Calculated properties

rutile GeO2 [P42/mnm], -2% uniaxial strain along [100] by HSE06+D3(BJ) → theoretical E$_{g}$^dir 3.630 eV [lab value: unstrained GeO2 (rutile, P42/mnm): band gap = 4.6 eV]
manganese(II) titanate (MnTiO$_{3}$) [R3c], -1.5% biaxial strain in the (0001) plane by mBJ → theoretical E$_{g}$^dir 1.653 eV
ScGe$_{2}$SbSe$_{5}$, atomically thin sheet, -1.5% biaxial strain in its plane by DFT-HSE06 → theoretical E$_{g}$^dir 0.974 eV
ordered W$_{0.5}$Mo$_{0.5}$S$_{0.5}$Se$_{1.5}$ [P3m1] by DFT (LDA) → theoretical E$_{g}$^dir 1.469 eV
RbGaO2 [Fd-3m], +2% biaxial strain in the (001) plane, other dimensions held by HSE06@PBE → theoretical E$_{g}$^dir 4.006 eV
trizinc diphosphide (Zn$_{3}$P$_{2}$) [Ia$\bar{3}$] by HSE06@PBE → theoretical E$_{g}$^dir 1.028 eV [lab value: Zn3P2 (P42/nmc): band gap = 1.5 eV (300 K, direct)]
ordered In$_{0.2}$Al$_{0.8}$P$_{0.6}$As$_{0.4}$ [R3m], +0.8% biaxial strain in the (0001) plane by DFT (LDA) → theoretical E$_{g}$^dir 1.601 eV
double perovskite strontium magnesium tungstate [I4/m], -3% biaxial strain in the (001) plane, other dimensions held by DFT-r2SCAN → theoretical E$_{g}$^dir 3.642 eV [lab value: unstrained Sr2MgWO6 (I4/m): optical gap = 3.6 eV (at room temperature, from the onset of optical absorption)]
SiCO$_{4}$ [C222$_{1}$], -1.2% uniaxial strain along [001] by PBE+D3 → theoretical E$_{g}$^dir 6.526 eV
cubic lanthanum aluminum oxide, +1.6% biaxial strain in the (001) plane by HSE06@PBE → theoretical E$_{g}$^dir 5.108 eV [lab value: unstrained LaAlO3 (perovskite, R-3c): band gap = 5.6 eV]
Na$_{2}$Zn$_{2}$O$_{3}$ [P4$_{3}$2$_{1}$2], -1% biaxial strain in the (100) plane by HSE06@PBE → theoretical E$_{g}$^dir 3.018 eV
HgZnSeTe [R3m], -3% uniaxial strain along [0001], other dimensions held by PBE0 → theoretical E$_{g}$^dir 1.118 eV
TiSnS$_{2}$Se$_{2}$, atomically thin sheet by DFT-PBEsol → theoretical E$_{g}$^dir 0.987 eV
full-Heusler NbFe$_{2}$Al [Fm$\bar{3}$m], +1.5% biaxial strain in the (001) plane by DFT-PBEsol (remark: doubtful: the gap is so narrow that the bands may be crossed or inverted) → theoretical E$_{g}$^dir 0.202 eV
cubic perovskite rubidium trifluorozincate by DFT-r2SCAN → theoretical E$_{g}$^dir 6.220 eV
SrPbTi$_{2}$O$_{6}$ [I$\bar{4}$2m], +1% biaxial strain in the (001) plane by GLLB-SC → theoretical E$_{g}$^dir 3.521 eV